First-principles data

Calculations on Ti5ReMo2 (Pmm2) with HSE06 yield a theoretical VBM–CBM gap of 0.00 eV.

Calculations on the point defect Cd_Ca in Y2MgCa (P4mm) (1 of 8 replaced) with HSE06 yield a substitutional energy of -0.44 eV.

With PBEsol+DMFT, we obtain for the (10-11) surface of Ir3Co2 (R-3m) (4.6 Å film) a maximum long-time d-shell magnetic moment in the paramagnetic phase of 1.285 Bohr magnetons, a largest instantaneous d-electron local moment of 1.811 Bohr magnetons and a quasiparticle mass enhancement factor m*/mb of 2.171.

Calculations on the (001) surface plane of Sn3AuSb (P21/c) (12.0 Å thick) with PBEsol yield an average DOS within approximately ±0.2 eV of the Fermi level of 0.448 states/eV per atom.

With WC, we obtain for the (11-20) surface of Zr4GeC2S (P-6m2) (5.0 Å film) an average DOS within approximately ±0.2 eV of the Fermi level of 0.545 states/eV per atom.

Calculations on a neutral Mg-on-Sc antisite in MgScAu2 (P63/mmc) (32-atom cell, from the pure elements) with HSE06 (remark: doubtful: it includes the strain energy of another functional's geometry) yield an E_f of 0.90 eV.

Calculations on NiBiF6 (R-3) with r2SCAN yield an average DOS within approximately ±0.4 eV of the Fermi level of 0.416 states/eV per atom and a maximum spin magnetic moment on a single atom of 1.483 Bohr magnetons.

Calculations on the (100) surface of Cd4HgSSe4 (Imm2) (6.4 Å film) with HISS yield a CBM depth below vacuum of 4.02 eV.

Calculations on the point defect Bi_Sn (site 1 of 2) in Sn4Ni15Sb (P4/mmm) (Bi doping level: 25%) with revTPSS (remark: doubtful: the average over energy may be far from the value at the Fermi level itself, and can even change the other way) yield an average DOS within approximately ±0.4 eV of the Fermi level of 0.668 states/eV per atom.

With r2SCAN+D3(BJ)-ATM, we obtain for CaRbCO3F (P-6m2) a volume of 14.8 Å³ per atom. Experiment gives CaRbCO3F (P-62m) a volume of 15.51 Å³/atom (293 K, diffraction).

With HSE12s+SOC, we obtain for the (100) surface plane of BiSnIn3 (C2/m) (11.4 Å thick) an average DOS within approximately ±0.2 eV of the Fermi level of 0.383 states/eV per atom.

Calculations on Hf substituting for Zr in ZrCuGe (Pnma) (1 in 8) with r2SCAN+SOC yield an average DOS within approximately ±0.4 eV of the Fermi level of 0.404 states/eV per atom.

With SevenNet-0 (machine-learned potential), we obtain for MnW4 (I4/m) a volume of 15.3 Å³ per atom.

With HSE06, we obtain for B4AlSb2PAs2 (Imm2) (remark: doubtful: it includes the strain energy of another functional's geometry) a formation enthalpy of 0.07 eV atom⁻¹.

With HISS, we obtain for the (010) surface plane of Cd2Cs2SPo2 (C2/m) (11.8 Å thick) an ionization potential of 5.17 eV.

With r2SCAN+SOC, we obtain for the point defect Te_Cu in cupric oxide (P42/mmc) (1 of 16 replaced) a substitutional energy of 1.14 eV.

With HISS, we obtain for the point defect W_Nb in NbTa2VC4 (R-3m) (1 of 4 replaced) an average DOS within approximately ±0.4 eV of the Fermi level of 0.276 states/eV per atom.

Calculations on BaPtGaSnGe (Aem2) with r2SCAN yield a volume of 23.5 Å³ per atom.

Calculations on PtPdOCl2 (C2/c) with r2SCAN yield a volume of 20.4 Å³ per atom.

Calculations on the point defect H_i[0] in AlZn7 (C2/m) (supercell of 32 atoms) with optB88-vdW (remark: doubtful) yield an average DOS within approximately ±0.4 eV of the Fermi level of 0.308 states/eV per atom.

Calculations on the point defect Cl_O (3-fold site) in ordered Mg1.5Zn0.5SiO4 (R-3m) (1 of 16 replaced) with r2SCAN+D3(BJ)-ATM yield a theoretical largest energy gap near the Fermi level of 3.784 eV and a theoretical gap between the highest occupied and lowest unoccupied levels of 0.000 eV.

With PBEsol, we obtain for the (10-11) surface plane of Mg3Ba (P63/mmc) (8.2 Å thick) (remark: doubtful) an average DOS within approximately ±0.2 eV of the Fermi level of 0.976 states/eV per atom.

Calculations on ReHf14Te10 (I4/m) with r2SCAN+rVV10 yield a unit-cell edge length a of 8.195 Å and a c-axis length of 18.15 Å.

With PBEsol, we obtain for the (110) surface plane of CoRuMnV (F-43m) (8.2 Å thick) (remark: doubtful) an average DOS within approximately ±0.2 eV of the Fermi level of 0.977 states/eV per atom, an electron spin polarization in an energy window around EF of 19.88 % and a maximum spin magnetic moment on a single atom of 3.460 Bohr magnetons.